Computed values

[DFT-PBEsol] TiVSi4 (Amm2): lattice constant a = 3.557 Å, lattice constant b = 3.463 Å, lattice constant c = 13.04 Å, density = 4.365 g/cm³, mean distance to the nearest neighbour = 2.472 Å, shortest distance between two atoms = 2.393 Å
[DFT-PBEsol] KTlCr2F6 (Fm-3m), Cd substituting for Tl, 1 in 4: lattice constant a = 8.246 Å, mean distance from the doped site to its 12 nearest neighbours = 3.030 Å, change in volume per atom = -1.445 %
[PBE+D3(BJ)] ordered InSe0.5S0.5 (P-6m2, #187), point defect Te_Se, 1-in-8 replacement: lattice constant a = 3.960 Å, lattice constant c = 16.60 Å, mean distance from the doped site to its 3 nearest neighbours = 2.791 Å, change in volume per atom = 1.415 %
[DFT-PBE] stannite Cu2ZnSnS4: lattice constant a = 5.463 Å, lattice constant c = 10.95 Å; vs observed: a = 5.434, c = 10.856 Å (single crystal, single-crystal diffraction)
[DFT-PBE] ordered AlP0.2As0.8 (Cm, #8): lattice constant a = 6.964 Å, lattice constant b = 4.021 Å, lattice constant c = 16.58 Å
[DFT (LDA)] rubidium lithium oxide (RbLiO) (P63/mmc, #194), point defect Pb_Li, 1-in-8 replacement: lattice constant a = 3.517 Å, lattice constant c = 9.074 Å, mean distance from the doped site to its 3 nearest neighbours = 2.314 Å, change in volume per atom = 13.16 %
[DFT-PBE] Fe3Si (Fm-3m): lattice constant a = 5.623 Å, density = 7.310 g/cm³, mean distance to the nearest neighbour = 2.435 Å, shortest distance between two atoms = 2.435 Å; vs observed: a = 5.64 Å, density = 7.25 g/cm³ (D0_3, from lattice parameters)
[DFT (r2SCAN)] intermetallic YScPt2Bi2 (P-4m2, #115), point defect Sn_Bi (site 2 of 2), 1-in-8 replacement: lattice constant a = 4.655 Å, lattice constant c = 6.597 Å, mean distance from the doped site to its 4 nearest neighbours = 2.750 Å, change in volume per atom = -0.483 %
[DFT-PBEsol] gallium aluminum oxide (GaAlO3) (Cm, #8): lattice constant a = 12.04 Å, lattice constant b = 2.984 Å, lattice constant c = 5.738 Å, β of the conventional cell = 103.9 °
[DFT-PBEsol] chalcopyrite CuInS2 (I-42d, #122), point defect Se_S, 1-in-16 replacement: lattice constant a = 5.505 Å, lattice constant c = 11.07 Å, mean distance from the doped site to its 4 nearest neighbours = 2.501 Å, change in volume per atom = 0.946 %
[DFT-PBE] GaBP2 (P-4m2): lattice constant a = 3.503 Å, lattice constant c = 5.182 Å
[DFT-PBEsol] magnesium osmium hydride (Mg2OsH6) (Fm-3m, #225), point defect Na_Mg, 1-in-8 replacement: lattice constant a = 6.671 Å, mean distance from the doped site to its 12 nearest neighbours = 2.380 Å, change in volume per atom = 2.663 %